Relaxed structures from a DFT study of interstitial Ru in WSe2 (P63/mmc)

They can include metastable forms and reference structures, such as a clean host or a free molecule. Learned potentials proposed many of the starting structures, and made any amorphous part.

A periodic cell (RuSe76W38, charge -2), relaxed in r2SCAN+rVV10:
115
Lattice="-11.5501 -8.5737 0 -13.2001 5.7158 0 -6.6001 0 -13.1509" pbc="T T T"
Ru -28.05 -0.952 -12.598
Se -16.632 -7.699 -11.542
Se -24.744 -4.775 -11.463
Se -21.446 -4.762 -11.467
Se -18.143 -4.762 -11.476
Se -14.847 -4.61 -11.54
Se -26.266 -1.98 -11.538
Se -23.086 -1.901 -11.46
Se -19.793 -1.904 -11.467
Se -16.505 -1.894 -11.462
Se -13.186 -1.894 -11.463
Se -9.899 -1.904 -11.465
Se -24.753 0.953 -11.47
Se -21.451 0.952 -11.467
Se -18.149 0.959 -11.468
Se -14.847 0.955 -11.466
Se -11.546 0.955 -11.47
Se -8.259 0.958 -11.462
Se -19.802 3.8 -11.463
Se -16.499 3.818 -11.471
W -14.847 -6.669 -9.855
W -18.168 -6.648 -9.791
W -26.398 -3.835 -9.79
W -23.096 -3.812 -9.803
W -19.795 -3.809 -9.806
W -16.521 -3.798 -9.79
W -13.175 -3.794 -9.789
W -21.44 -0.954 -9.8
W -8.249 -0.953 -9.804
W -24.727 -0.935 -9.788
W -18.148 -0.942 -9.8
W -14.844 -0.949 -9.805
W -11.546 -0.942 -9.798
W -23.099 1.906 -9.804
W -19.804 1.903 -9.8
W -16.498 1.908 -9.806
W -13.191 1.902 -9.8
W -9.904 1.905 -9.799
W -18.149 4.739 -9.789
Se -16.477 -7.606 -8.172
Se -14.848 -4.787 -8.172
Se -26.42 -1.892 -8.172
Se -21.443 -4.761 -8.142
Se -18.153 -4.755 -8.131
Se -11.541 -4.756 -8.13
Se -23.09 -1.91 -8.135
Se -19.792 -1.906 -8.14
Se -16.493 -1.894 -8.137
Se -13.197 -1.894 -8.132
Se -9.898 -1.905 -8.142
Se -8.253 0.95 -8.134
Se -21.451 0.952 -8.139
Se -18.147 0.959 -8.14
Se -14.848 0.956 -8.142
Se -11.547 0.956 -8.133
Se -19.806 3.808 -8.133
Se -16.499 3.804 -8.13
Se -13.19 3.807 -8.133
Se -18.147 -6.677 -4.958
Se -14.859 -6.667 -4.957
Se -11.581 -6.659 -5.002
Se -23.107 -3.841 -5
Se -19.794 -3.839 -4.997
Se -16.498 -3.813 -4.959
Se -13.209 -3.807 -4.958
Se -9.923 -3.79 -4.999
Se -21.451 -0.953 -5.007
Se -14.843 -0.952 -4.957
Se -18.124 -0.945 -4.997
Se -11.557 -0.948 -4.956
Se -8.251 -0.95 -4.959
Se -4.945 -0.946 -4.957
Se -19.778 1.927 -5
Se -16.493 1.908 -4.957
Se -13.203 1.897 -4.956
Se -9.902 1.896 -4.958
Se -14.853 4.763 -4.963
W -8.25 -4.728 -3.37
W -23.132 -1.924 -3.371
W -19.772 -1.922 -3.366
W -13.202 -7.616 -3.305
W -21.451 -4.755 -3.317
W -18.156 -4.769 -3.304
W -14.852 -4.766 -3.292
W -11.544 -4.769 -3.318
W -16.498 -1.899 -3.304
W -13.2 -1.904 -3.289
W -9.905 -1.908 -3.304
W -6.596 -1.909 -3.304
W -18.159 0.949 -3.316
W -14.85 0.949 -3.289
W -11.553 0.952 -3.29
W -8.249 0.951 -3.293
W -4.95 0.953 -3.288
W -16.499 3.813 -3.295
W -13.196 3.809 -3.305
Se -11.528 -6.677 -1.659
Se -23.095 -3.786 -1.658
Se -19.805 -3.787 -1.656
Se -9.882 -3.828 -1.659
Se -6.62 -3.828 -1.657
Se -21.454 -0.952 -1.748
Se -18.173 -0.961 -1.657
Se -14.845 -6.67 -1.627
Se -16.508 -3.807 -1.637
Se -13.188 -3.82 -1.635
Se -14.855 -0.956 -1.624
Se -11.545 -0.956 -1.627
Se -8.25 -0.961 -1.635
Se -4.953 -0.958 -1.629
Se -16.513 1.899 -1.636
Se -13.201 1.912 -1.627
Se -9.9 1.92 -1.635
Se -6.603 1.909 -1.626
Se -14.843 4.767 -1.636

A periodic cell (RuSe76W38, charge -1, atomic moments summing to 0.9 μB), relaxed in r2SCAN+rVV10:
115
Lattice="-11.5501 -8.5737 0 -13.2001 5.7158 0 -6.6001 0 -13.1509" pbc="T T T"
Ru -28.058 -0.951 -12.645
Se -16.603 -7.682 -11.501
Se -24.742 -4.773 -11.479
Se -21.444 -4.763 -11.483
Se -18.139 -4.766 -11.477
Se -14.849 -4.648 -11.497
Se -26.304 -1.96 -11.496
Se -23.084 -1.905 -11.478
Se -19.792 -1.905 -11.484
Se -16.504 -1.891 -11.478
Se -13.19 -1.892 -11.48
Se -9.9 -1.905 -11.481
Se -24.758 0.949 -11.476
Se -21.453 0.95 -11.484
Se -18.151 0.96 -11.484
Se -14.849 0.958 -11.482
Se -11.546 0.954 -11.487
Se -8.259 0.955 -11.477
Se -19.805 3.8 -11.478
Se -16.5 3.822 -11.475
W -18.173 -6.658 -9.796
W -14.843 -6.668 -9.818
W -26.391 -3.836 -9.798
W -23.093 -3.814 -9.818
W -19.793 -3.809 -9.82
W -16.518 -3.788 -9.796
W -13.18 -3.787 -9.8
W -21.44 -0.955 -9.817
W -8.252 -0.954 -9.816
W -24.722 -0.945 -9.8
W -18.147 -0.942 -9.817
W -14.846 -0.945 -9.818
W -11.547 -0.943 -9.816
W -23.101 1.904 -9.819
W -19.805 1.903 -9.816
W -16.499 1.911 -9.82
W -13.192 1.903 -9.817
W -9.903 1.904 -9.816
W -18.158 4.739 -9.796
Se -16.494 -7.617 -8.165
Se -21.442 -4.762 -8.157
Se -14.848 -4.763 -8.165
Se -26.398 -1.906 -8.165
Se -19.792 -1.905 -8.156
Se -9.901 -1.907 -8.157
Se -21.452 0.949 -8.155
Se -18.149 0.959 -8.156
Se -14.848 0.959 -8.157
Se -11.547 0.955 -8.151
Se -18.156 -4.754 -8.139
Se -11.54 -4.757 -8.142
Se -23.081 -1.914 -8.147
Se -16.496 -1.883 -8.146
Se -13.197 -1.885 -8.144
Se -8.263 0.946 -8.143
Se -19.814 3.801 -8.143
Se -16.498 3.801 -8.139
Se -13.183 3.8 -8.145
Se -18.148 -6.679 -4.972
Se -14.86 -6.668 -4.972
Se -11.583 -6.659 -5.016
Se -23.109 -3.844 -5.015
Se -19.794 -3.844 -5.015
Se -16.498 -3.814 -4.974
Se -13.209 -3.806 -4.972
Se -9.926 -3.789 -5.016
Se -21.45 -0.953 -5.02
Se -14.842 -0.952 -4.971
Se -18.12 -0.944 -5.015
Se -11.558 -0.947 -4.97
Se -8.252 -0.949 -4.974
Se -4.946 -0.946 -4.972
Se -19.776 1.929 -5.017
Se -16.493 1.908 -4.972
Se -13.205 1.896 -4.97
Se -9.903 1.895 -4.971
Se -14.855 4.76 -4.976
W -8.25 -4.719 -3.387
W -23.138 -1.928 -3.385
W -19.763 -1.928 -3.386
W -13.203 -7.618 -3.32
W -21.452 -4.757 -3.331
W -18.156 -4.77 -3.319
W -14.852 -4.766 -3.307
W -11.545 -4.768 -3.332
W -16.498 -1.901 -3.319
W -13.2 -1.904 -3.303
W -9.907 -1.908 -3.319
W -6.597 -1.908 -3.319
W -18.159 0.948 -3.331
W -14.851 0.948 -3.303
W -11.554 0.952 -3.303
W -8.25 0.951 -3.307
W -4.951 0.952 -3.303
W -16.501 3.812 -3.308
W -13.198 3.807 -3.319
Se -21.448 -0.952 -1.799
Se -11.531 -6.678 -1.674
Se -23.097 -3.789 -1.673
Se -19.803 -3.79 -1.673
Se -16.507 -3.808 -1.652
Se -9.883 -3.825 -1.675
Se -6.619 -3.825 -1.673
Se -18.169 -0.962 -1.673
Se -8.251 -0.96 -1.651
Se -16.514 1.899 -1.65
Se -14.845 4.766 -1.651
Se -14.846 -6.671 -1.642
Se -13.189 -3.82 -1.65
Se -14.855 -0.957 -1.639
Se -11.545 -0.956 -1.641
Se -4.954 -0.958 -1.643
Se -13.203 1.911 -1.641
Se -9.901 1.92 -1.649
Se -6.603 1.909 -1.641

A periodic cell (RuSe76W38, charge +1, atomic moments summing to 2.7 μB), relaxed in r2SCAN+rVV10:
115
Lattice="-11.5501 -8.5737 0 -13.2001 5.7158 0 -6.6001 0 -13.1509" pbc="T T T"
Ru -28.053 -0.953 -12.703
Se -24.748 -4.782 -11.479
Se -21.455 -4.76 -11.484
Se -18.158 -4.758 -11.483
Se -23.085 -1.901 -11.478
Se -19.8 -1.903 -11.485
Se -16.511 -1.893 -11.48
Se -13.186 -1.893 -11.48
Se -9.896 -1.903 -11.484
Se -14.851 0.947 -11.485
Se -24.743 0.957 -11.485
Se -21.45 0.95 -11.485
Se -18.153 0.953 -11.486
Se -11.55 0.953 -11.489
Se -8.268 0.959 -11.48
Se -19.805 3.795 -11.48
Se -16.501 3.801 -11.483
Se -16.604 -7.681 -11.445
Se -14.85 -4.644 -11.445
Se -26.298 -1.966 -11.447
W -14.849 -6.669 -9.816
W -18.181 -6.642 -9.8
W -26.408 -3.851 -9.8
W -23.103 -3.81 -9.819
W -19.799 -3.809 -9.819
W -16.536 -3.796 -9.8
W -13.162 -3.796 -9.8
W -21.443 -0.952 -9.817
W -14.849 -0.954 -9.82
W -8.248 -0.95 -9.82
W -24.721 -0.927 -9.799
W -18.153 -0.946 -9.818
W -11.544 -0.944 -9.818
W -23.099 1.905 -9.819
W -19.804 1.9 -9.817
W -16.501 1.905 -9.82
W -13.197 1.896 -9.818
W -9.909 1.907 -9.818
W -18.143 4.724 -9.799
Se -16.501 -7.621 -8.162
Se -21.453 -4.761 -8.159
Se -14.85 -4.764 -8.162
Se -26.401 -1.907 -8.162
Se -19.798 -1.904 -8.155
Se -9.896 -1.902 -8.158
Se -14.851 0.948 -8.158
Se -21.45 0.952 -8.154
Se -18.151 0.953 -8.156
Se -11.55 0.954 -8.151
Se -18.165 -4.754 -8.13
Se -11.535 -4.753 -8.131
Se -23.087 -1.909 -8.147
Se -16.503 -1.892 -8.148
Se -13.193 -1.891 -8.147
Se -8.265 0.952 -8.147
Se -19.81 3.801 -8.147
Se -16.5 3.791 -8.128
Se -13.192 3.796 -8.148
Se -18.145 -6.679 -4.981
Se -14.86 -6.668 -4.981
Se -11.591 -6.659 -5.034
Se -23.113 -3.851 -5.034
Se -19.788 -3.85 -5.033
Se -16.491 -3.815 -4.986
Se -13.21 -3.803 -4.984
Se -9.927 -3.778 -5.033
Se -21.449 -0.952 -5.048
Se -14.838 -0.952 -4.98
Se -18.108 -0.944 -5.033
Se -11.556 -0.943 -4.98
Se -8.249 -0.943 -4.985
Se -4.943 -0.943 -4.98
Se -19.77 1.937 -5.034
Se -16.488 1.91 -4.983
Se -13.205 1.895 -4.98
Se -9.902 1.892 -4.983
Se -14.858 4.759 -4.985
W -8.249 -4.704 -3.416
W -23.15 -1.935 -3.416
W -19.749 -1.935 -3.415
W -13.204 -7.619 -3.33
W -21.451 -4.758 -3.348
W -18.15 -4.769 -3.331
W -14.849 -4.766 -3.316
W -11.544 -4.766 -3.348
W -16.495 -1.904 -3.33
W -13.196 -1.904 -3.313
W -9.904 -1.902 -3.33
W -6.595 -1.904 -3.33
W -18.155 0.949 -3.347
W -14.85 0.949 -3.313
W -11.553 0.954 -3.313
W -8.248 0.954 -3.316
W -4.949 0.953 -3.311
W -16.502 3.811 -3.317
W -13.2 3.805 -3.33
Se -21.449 -0.952 -1.898
Se -14.844 -6.67 -1.651
Se -11.532 -6.675 -1.693
Se -23.097 -3.791 -1.693
Se -19.801 -3.792 -1.694
Se -16.503 -3.809 -1.661
Se -13.185 -3.819 -1.662
Se -9.884 -3.821 -1.693
Se -6.614 -3.822 -1.693
Se -18.166 -0.96 -1.693
Se -14.852 -0.958 -1.651
Se -11.543 -0.952 -1.651
Se -8.249 -0.956 -1.66
Se -4.953 -0.956 -1.652
Se -16.514 1.898 -1.661
Se -13.202 1.911 -1.651
Se -9.899 1.922 -1.662
Se -6.6 1.911 -1.651
Se -14.846 4.765 -1.661

A periodic cell (RuSe36W18, charge +2), relaxed in r2SCAN+rVV10 with forces of up to 0.15 eV/Å left:
55
Lattice="9.9001 0 0 4.95 8.5737 0 0 0 13.1509" pbc="T T T"
Ru 3.304 1.928 0.494
Se 1.598 0.914 1.719
Se 5.021 0.902 1.703
Se 8.244 0.968 1.69
Se 6.61 3.821 1.684
Se 9.911 3.82 1.677
Se 3.298 3.917 1.712
Se 4.962 6.66 1.691
Se 8.26 6.668 1.676
Se 11.548 6.671 1.689
W 9.879 1.925 3.346
W 8.258 4.764 3.338
W 13.197 7.616 3.337
W 3.289 1.897 3.362
W 6.595 1.93 3.351
W 4.971 4.751 3.356
W 11.518 4.766 3.363
W 6.614 7.582 3.354
W 9.877 7.592 3.361
Se 1.64 0.945 5
Se 4.948 0.955 5.006
Se 8.242 0.95 5.005
Se 3.3 3.811 5.008
Se 6.626 3.823 5.025
Se 9.892 3.808 5.028
Se 4.944 6.668 5.011
Se 8.246 6.657 5.034
Se 11.558 6.678 5.017
Se 3.296 1.901 8.146
Se 6.616 1.913 8.137
Se 9.879 1.91 8.135
Se 4.967 4.771 8.135
Se 11.533 4.771 8.132
Se 6.593 7.594 8.135
Se 9.903 7.596 8.13
Se 8.252 4.763 8.175
Se 13.2 7.62 8.152
W 1.608 0.928 9.775
W 4.996 0.925 9.773
W 8.254 0.96 9.815
W 6.594 3.81 9.822
W 9.92 3.808 9.819
W 3.304 3.864 9.775
W 4.955 6.668 9.815
W 8.257 6.691 9.818
W 11.554 6.667 9.808
Se 3.289 1.898 11.313
Se 6.59 1.895 11.469
Se 9.898 1.893 11.472
Se 4.939 4.759 11.474
Se 8.254 4.766 11.468
Se 11.559 4.765 11.474
Se 6.588 7.622 11.47
Se 9.91 7.624 11.472
Se 13.194 7.618 11.473

A periodic cell (RuSe36W18, atomic moments summing to 1.8 μB), relaxed in r2SCAN+rVV10 with forces of up to 0.13 eV/Å left:
55
Lattice="9.9001 0 0 4.95 8.5737 0 0 0 13.1509" pbc="T T T"
Ru 3.236 1.816 0.489
Se 1.485 0.879 1.7
Se 5.06 0.937 1.698
Se 8.248 0.967 1.712
Se 6.62 3.822 1.696
Se 9.903 3.811 1.698
Se 3.324 3.882 1.679
Se 4.952 6.657 1.703
Se 8.251 6.687 1.698
Se 11.557 6.668 1.698
W 3.302 1.89 3.345
W 6.619 1.934 3.383
W 9.867 1.921 3.397
W 4.976 4.754 3.369
W 8.259 4.771 3.356
W 11.535 4.757 3.364
W 6.585 7.594 3.38
W 9.901 7.61 3.364
W 13.198 7.615 3.36
Se 8.245 0.943 5.045
Se 1.662 0.962 5.012
Se 4.951 0.962 5.01
Se 3.305 3.796 5
Se 6.625 3.834 5.039
Se 9.902 3.834 5.038
Se 4.942 6.662 5.034
Se 8.262 6.676 5.029
Se 11.558 6.668 5.022
Se 3.302 1.909 8.126
Se 6.621 1.916 8.12
Se 9.882 1.911 8.126
Se 4.968 4.777 8.124
Se 11.527 4.773 8.123
Se 6.595 7.604 8.126
Se 9.898 7.595 8.12
Se 8.249 4.765 8.159
Se 13.196 7.618 8.154
W 1.623 0.94 9.762
W 4.996 0.933 9.751
W 8.253 0.966 9.804
W 6.595 3.81 9.806
W 9.91 3.807 9.806
W 3.304 3.866 9.76
W 4.962 6.67 9.806
W 8.251 6.687 9.806
W 11.539 6.666 9.802
Se 3.321 1.919 11.316
Se 6.587 1.895 11.46
Se 9.91 1.894 11.463
Se 4.938 4.76 11.463
Se 8.247 4.763 11.465
Se 11.555 4.76 11.464
Se 6.596 7.638 11.465
Se 9.899 7.632 11.463
Se 13.194 7.618 11.462

A periodic cell (RuSe36W18, charge +2), relaxed in HSE06:
55
Lattice="9.9001 0 0 4.95 8.5737 0 0 0 13.1509" pbc="T T T"
Se 4.952 0.952 1.645
Se 3.296 3.821 1.643
Se 6.614 3.823 1.636
Se 1.591 0.921 1.705
Se 8.31 0.921 1.698
Se 9.902 3.811 1.673
Se 4.949 6.743 1.701
Se 8.246 6.678 1.674
Se 11.559 6.679 1.676
W 3.304 1.911 3.283
W 6.592 1.915 3.282
W 4.951 4.753 3.282
W 8.246 4.763 3.312
W 11.548 4.763 3.313
W 9.896 7.624 3.314
W 9.892 1.926 3.362
W 6.611 7.607 3.364
W 13.18 7.613 3.365
Se 4.955 0.978 4.944
Se 3.319 3.809 4.945
Se 6.587 3.807 4.946
Se 1.676 0.973 4.976
Se 8.226 0.974 4.981
Se 9.903 3.84 4.983
Se 4.951 6.642 4.982
Se 8.275 6.661 4.984
Se 11.53 6.661 4.985
Se 3.319 1.912 8.16
Se 6.574 1.912 8.16
Se 9.899 1.931 8.162
Se 4.946 4.734 8.161
Se 8.262 4.767 8.198
Se 11.53 4.765 8.199
Se 6.624 7.601 8.163
Se 9.895 7.596 8.2
Se 13.174 7.601 8.168
W 4.953 0.95 9.831
W 1.669 0.961 9.781
W 8.239 0.968 9.78
W 3.301 3.811 9.831
W 6.603 3.811 9.832
W 4.959 6.647 9.782
W 9.899 3.82 9.862
W 8.258 6.659 9.861
W 11.545 6.662 9.861
Se 9.9 1.831 11.444
Se 6.54 7.652 11.448
Se 13.26 7.654 11.437
Se 3.29 1.895 11.468
Se 6.604 1.896 11.47
Se 4.947 4.763 11.471
Se 8.235 4.75 11.508
Se 11.554 4.753 11.501
Se 9.897 7.621 11.5
Ru 14.847 8.572 13.147

A periodic cell (RuSe36W18, charge +1, net moment 3 μB), relaxed in HSE06 with forces of up to 0.17 eV/Å left:
55
Lattice="9.9001 0 0 4.95 8.5737 0 0 0 13.1509" pbc="T T T"
Ru 3.291 1.9 0.466
Se 1.544 0.894 1.745
Se 5.051 0.904 1.745
Se 8.249 0.964 1.729
Se 6.609 3.817 1.718
Se 9.901 3.816 1.717
Se 3.306 3.921 1.746
Se 4.956 6.664 1.728
Se 8.253 6.67 1.717
Se 11.549 6.669 1.723
W 3.292 1.898 3.356
W 6.613 1.927 3.388
W 9.874 1.923 3.389
W 4.975 4.762 3.387
W 8.251 4.764 3.368
W 11.522 4.768 3.385
W 6.602 7.589 3.388
W 9.892 7.593 3.385
W 13.194 7.616 3.37
Se 8.247 0.947 5.034
Se 1.657 0.957 5.012
Se 4.942 0.959 5.011
Se 3.301 3.8 5.01
Se 6.618 3.822 5.041
Se 9.894 3.819 5.039
Se 4.944 6.669 5.034
Se 8.253 6.662 5.039
Se 11.556 6.671 5.034
Se 3.3 1.905 8.125
Se 6.622 1.914 8.122
Se 9.876 1.91 8.122
Se 4.97 4.776 8.122
Se 11.528 4.776 8.12
Se 6.593 7.596 8.121
Se 9.902 7.594 8.12
Se 8.251 4.763 8.158
Se 13.197 7.618 8.154
W 1.611 0.93 9.742
W 5 0.927 9.742
W 3.303 3.869 9.743
W 8.254 0.964 9.794
W 6.598 3.81 9.794
W 9.914 3.807 9.793
W 4.962 6.667 9.794
W 8.254 6.685 9.792
W 11.544 6.665 9.793
Se 3.3 1.905 11.254
Se 6.59 1.896 11.438
Se 9.908 1.894 11.437
Se 4.939 4.758 11.438
Se 8.251 4.763 11.439
Se 11.557 4.758 11.44
Se 6.595 7.63 11.438
Se 9.901 7.627 11.44
Se 13.197 7.617 11.44

A periodic cell (RuSe36W18, charge -1, net moment 1 μB), relaxed in HSE06 with forces of up to 0.12 eV/Å left:
55
Lattice="9.9001 0 0 4.95 8.5737 0 0 0 13.1509" pbc="T T T"
Ru 3.268 1.899 0.517
Se 1.538 0.891 1.672
Se 5.031 0.92 1.686
Se 8.253 0.962 1.717
Se 6.599 3.812 1.711
Se 9.912 3.809 1.714
Se 3.311 3.91 1.68
Se 4.956 6.667 1.714
Se 8.254 6.68 1.712
Se 11.557 6.67 1.715
W 3.296 1.898 3.339
W 6.61 1.911 3.369
W 9.879 1.91 3.382
W 4.955 4.768 3.369
W 8.25 4.762 3.355
W 11.539 4.769 3.377
W 6.592 7.6 3.376
W 9.901 7.604 3.372
W 13.2 7.618 3.363
Se 8.246 0.946 5.024
Se 1.664 0.961 4.994
Se 4.941 0.959 4.992
Se 3.301 3.794 4.994
Se 6.613 3.819 5.015
Se 9.894 3.82 5.019
Se 4.944 6.669 5.024
Se 8.256 6.663 5.014
Se 11.561 6.674 5.021
Se 3.3 1.905 8.142
Se 6.618 1.916 8.133
Se 9.886 1.91 8.138
Se 4.967 4.769 8.137
Se 11.531 4.768 8.136
Se 6.596 7.604 8.136
Se 9.899 7.598 8.133
Se 8.251 4.764 8.171
Se 13.199 7.619 8.163
W 1.629 0.94 9.771
W 4.986 0.935 9.761
W 8.253 0.968 9.802
W 3.303 3.848 9.768
W 6.596 3.808 9.806
W 9.914 3.804 9.806
W 4.964 6.665 9.802
W 8.252 6.687 9.806
W 11.541 6.663 9.797
Se 3.312 1.903 11.362
Se 9.903 7.633 11.45
Se 13.196 7.618 11.445
Se 6.583 1.894 11.452
Se 9.912 1.891 11.455
Se 4.936 4.754 11.453
Se 8.25 4.764 11.453
Se 11.561 4.757 11.451
Se 6.594 7.636 11.455

A periodic cell (RuSe36W18, charge -2), relaxed in HSE06:
55
Lattice="9.9001 0 0 4.95 8.5737 0 0 0 13.1509" pbc="T T T"
Ru 3.284 1.891 0.558
Se 1.511 0.879 1.633
Se 5.076 0.903 1.637
Se 3.316 3.94 1.634
Se 8.247 0.966 1.721
Se 6.603 3.813 1.709
Se 9.907 3.81 1.708
Se 4.955 6.662 1.719
Se 8.252 6.678 1.707
Se 11.552 6.668 1.719
W 3.29 1.897 3.289
W 6.609 1.924 3.379
W 9.876 1.917 3.379
W 4.968 4.761 3.376
W 8.252 4.765 3.358
W 11.537 4.761 3.369
W 6.596 7.595 3.376
W 9.894 7.605 3.369
W 13.197 7.618 3.361
Se 8.246 0.946 5.025
Se 1.678 0.97 4.976
Se 4.917 0.971 4.974
Se 3.301 3.772 4.976
Se 6.617 3.823 5.024
Se 9.896 3.818 5.018
Se 4.943 6.669 5.023
Se 8.253 6.667 5.015
Se 11.555 6.671 5.015
Se 3.3 1.906 8.146
Se 6.613 1.915 8.141
Se 9.885 1.91 8.139
Se 4.966 4.766 8.144
Se 11.535 4.768 8.143
Se 6.596 7.604 8.137
Se 9.9 7.605 8.141
Se 8.254 4.764 8.175
Se 13.199 7.619 8.167
W 1.631 0.94 9.771
W 4.974 0.941 9.775
W 8.253 0.968 9.807
W 3.302 3.839 9.778
W 6.599 3.808 9.809
W 9.917 3.801 9.81
W 4.965 6.665 9.806
W 8.251 6.69 9.809
W 11.542 6.664 9.802
Se 3.293 1.901 11.413
Se 6.581 1.896 11.459
Se 9.918 1.889 11.46
Se 4.937 4.752 11.457
Se 8.253 4.765 11.456
Se 11.563 4.755 11.458
Se 6.598 7.642 11.46
Se 9.9 7.637 11.457
Se 13.198 7.618 11.451

A periodic cell (RuSe36W18, charge +4), relaxed in HSE06:
55
Lattice="9.9001 0 0 4.95 8.5737 0 0 0 13.1509" pbc="T T T"
Ru 3.284 1.855 0.499
Se 1.561 0.871 1.711
Se 5.023 0.874 1.719
Se 8.251 0.937 1.698
Se 6.624 3.785 1.667
Se 9.893 3.788 1.668
Se 3.294 3.855 1.71
Se 4.971 6.622 1.693
Se 8.258 6.625 1.672
Se 11.544 6.632 1.692
W 6.594 1.909 3.338
W 9.898 1.914 3.347
W 4.988 4.697 3.332
W 8.249 4.728 3.334
W 11.502 4.709 3.346
W 6.635 7.558 3.347
W 9.868 7.558 3.35
W 13.198 7.576 3.322
W 3.289 1.861 3.375
Se 1.647 0.917 5
Se 4.95 0.921 4.999
Se 8.247 0.915 4.981
Se 3.302 3.778 4.99
Se 6.614 3.784 5.015
Se 9.893 3.787 5.025
Se 4.948 6.627 4.981
Se 8.252 6.627 5.028
Se 11.553 6.633 4.988
Se 3.301 1.908 8.173
Se 6.616 1.906 8.161
Se 9.883 1.906 8.162
Se 4.968 4.776 8.16
Se 8.251 4.762 8.198
Se 11.531 4.771 8.162
Se 6.593 7.6 8.164
Se 9.906 7.595 8.155
Se 13.195 7.618 8.169
W 1.611 0.932 9.791
W 5.002 0.922 9.786
W 8.253 0.952 9.827
W 6.597 3.807 9.839
W 9.912 3.8 9.838
W 3.308 3.88 9.787
W 4.946 6.673 9.827
W 8.256 6.69 9.835
W 11.563 6.677 9.831
Se 3.309 1.914 11.301
Se 6.597 1.893 11.475
Se 9.894 1.892 11.478
Se 4.944 4.771 11.478
Se 8.251 4.764 11.477
Se 11.549 4.768 11.48
Se 6.589 7.623 11.47
Se 9.904 7.623 11.482
Se 13.196 7.621 11.486

A periodic cell (RuSe36W18, charge +4, net moment 2 μB), relaxed in HSE06:
55
Lattice="9.9001 0 0 4.95 8.5737 0 0 0 13.1509" pbc="T T T"
Ru 3.288 1.87 0.478
Se 8.25 0.922 1.743
Se 6.606 3.779 1.736
Se 9.902 3.778 1.737
Se 4.953 6.631 1.745
Se 8.253 6.632 1.736
Se 11.553 6.636 1.735
Se 1.572 0.872 1.796
Se 5.021 0.877 1.786
Se 3.301 3.858 1.797
W 3.293 1.861 3.39
W 6.616 1.885 3.402
W 9.869 1.881 3.407
W 4.968 4.733 3.405
W 8.25 4.721 3.386
W 11.524 4.743 3.406
W 6.597 7.552 3.408
W 9.896 7.551 3.404
W 13.194 7.58 3.398
Se 1.644 0.916 5.035
Se 4.96 0.916 5.027
Se 8.248 0.913 5.049
Se 3.3 3.778 5.032
Se 6.617 3.784 5.049
Se 8.257 6.623 5.05
Se 9.894 3.785 5.051
Se 4.945 6.633 5.051
Se 11.559 6.639 5.053
Se 3.3 1.904 8.137
Se 6.617 1.915 8.114
Se 9.877 1.909 8.117
Se 4.965 4.775 8.117
Se 11.526 4.778 8.114
Se 6.591 7.601 8.115
Se 9.899 7.596 8.114
Se 13.195 7.619 8.148
Se 8.247 4.764 8.15
W 1.615 0.932 9.728
W 5.004 0.925 9.727
W 3.301 3.871 9.727
W 8.253 0.968 9.769
W 6.599 3.811 9.768
W 9.916 3.807 9.766
W 4.962 6.667 9.77
W 8.253 6.685 9.768
W 11.544 6.666 9.769
Se 3.308 1.906 11.255
Se 6.598 1.895 11.419
Se 9.905 1.895 11.417
Se 4.942 4.761 11.42
Se 8.251 4.761 11.415
Se 11.555 4.761 11.423
Se 6.593 7.627 11.42
Se 9.906 7.62 11.422
Se 13.197 7.617 11.419

A periodic cell (RuSe36W18, charge +2, net moment 2 μB), relaxed in HSE06:
55
Lattice="9.9001 0 0 4.95 8.5737 0 0 0 13.1509" pbc="T T T"
Ru 3.296 1.907 0.47
Se 1.568 0.907 1.747
Se 5.031 0.91 1.745
Se 8.251 0.96 1.707
Se 6.606 3.815 1.697
Se 9.903 3.815 1.699
Se 3.303 3.905 1.747
Se 4.956 6.667 1.705
Se 8.254 6.671 1.698
Se 11.553 6.672 1.698
W 8.247 4.761 3.343
W 13.194 7.615 3.349
W 3.293 1.898 3.351
W 6.611 1.92 3.361
W 9.875 1.918 3.363
W 4.971 4.764 3.36
W 11.522 4.773 3.362
W 6.599 7.592 3.363
W 9.895 7.592 3.362
Se 8.247 0.947 5.011
Se 1.647 0.951 5.001
Se 4.951 0.953 5
Se 3.3 3.814 4.997
Se 6.615 3.82 5.016
Se 9.893 3.821 5.017
Se 4.944 6.669 5.012
Se 8.254 6.66 5.017
Se 11.558 6.673 5.015
Se 3.301 1.904 8.148
Se 6.621 1.913 8.14
Se 9.879 1.91 8.141
Se 4.969 4.774 8.14
Se 11.529 4.774 8.139
Se 6.594 7.597 8.14
Se 9.902 7.594 8.138
Se 8.251 4.763 8.175
Se 13.197 7.617 8.168
W 1.61 0.93 9.767
W 5.003 0.925 9.765
W 8.254 0.964 9.81
W 6.598 3.81 9.813
W 9.914 3.808 9.812
W 3.303 3.872 9.767
W 4.961 6.666 9.809
W 8.254 6.685 9.811
W 11.545 6.666 9.809
Se 3.303 1.906 11.265
Se 6.595 1.895 11.455
Se 9.9 1.894 11.454
Se 4.941 4.763 11.456
Se 8.25 4.763 11.455
Se 11.553 4.763 11.459
Se 6.591 7.625 11.454
Se 9.902 7.622 11.458
Se 13.196 7.617 11.456
